Computed values

NbReSSe3 (P3m1) by r2SCAN+rVV10 (remark: doubtful: it includes the strain energy of another functional's geometry) => formation energy -0.62 eV/atom
GeIn2O7Si (Cm), -1.5% equibiaxial strain in (100) by PBE => lattice constant a 6.803 Å, lattice constant b 8.725 Å, lattice constant c 4.815 Å, density 5.256 g/cm³, mean distance to the nearest neighbour 1.768 Å, shortest distance from In to its first shell of neighbours 2.111 Å
Hf2MoO8Zr (Amm2) by r2SCANh => theoretical band gap 2.69 eV
GeSi3Ti2 (C2) by r²SCAN => formation energy -0.47 eV/atom
Al2LaO6Y (R32), +1% uniaxial deformation along [0001] by PBE => volume 10.9 Å³/atom
In2Ga3Al3N8 (Pm), +1% biaxial strain in the (100) plane by LDA => theoretical smallest direct gap 1.591 eV
BiHf2NaO6 (R3) by PBEsol => theoretical smallest direct gap 3.262 eV
rhombohedral Ni3S2, -0.8% uniaxial deformation along [11-20] by WC => density of states within about 0.2 eV of the Fermi level 0.381 states/eV per atom, energy relative to the unstrained cell 0.407 meV/atom, uniaxial stress, positive in tension -1.325 GPa
Mo4SSe3Te4 (P3m1), -0.8% biaxial strain in the (0001) plane by PET-OMat-S+D3(BJ) (machine-learned potential) => energy relative to the unstrained cell 1.660 meV/atom, mean in-plane stress, positive in tension -1.582 GPa
O4TaY (P-4m2) by r2SCAN+D3(BJ) => theoretical smallest direct gap 3.326 eV [observed: O4TaY (C2/c): optical gap 5.0 eV (single crystal, absorption edge from Tauc plots of polarized transmittance)]
Pb3SiV3Zr2 (P-62m) by PBE => theoretical gap between filled and empty bands at the mesh's k-points, which can be wider than the band gap (0 if under 0.1 eV) 0.00 eV
Cl2K2P2Zn3 (Ima2) by PBE => formation energy -0.80 eV/atom
Ga3N2As (P3m1) by r²SCAN => volume 14.8 Å³/atom
Ga4MgO8Zn (F-43m) by PBEsol => theoretical smallest direct gap 2.681 eV [observed: Zn0.5Mg0.5Ga2O4 (alloy, spinel, Fd-3m): band gap 4.75 eV (single crystal)]
SSeSn (P6_3mc), -0.8% equibiaxial strain in (0001) by PBE+D3(BJ) (remark: without LO-TO splitting) => highest zone-center phonon 322 cm-1
O6Se2TiZr3 (Pm), pressure: 3 GPa by LDA => electron effective mass 2.26 m_e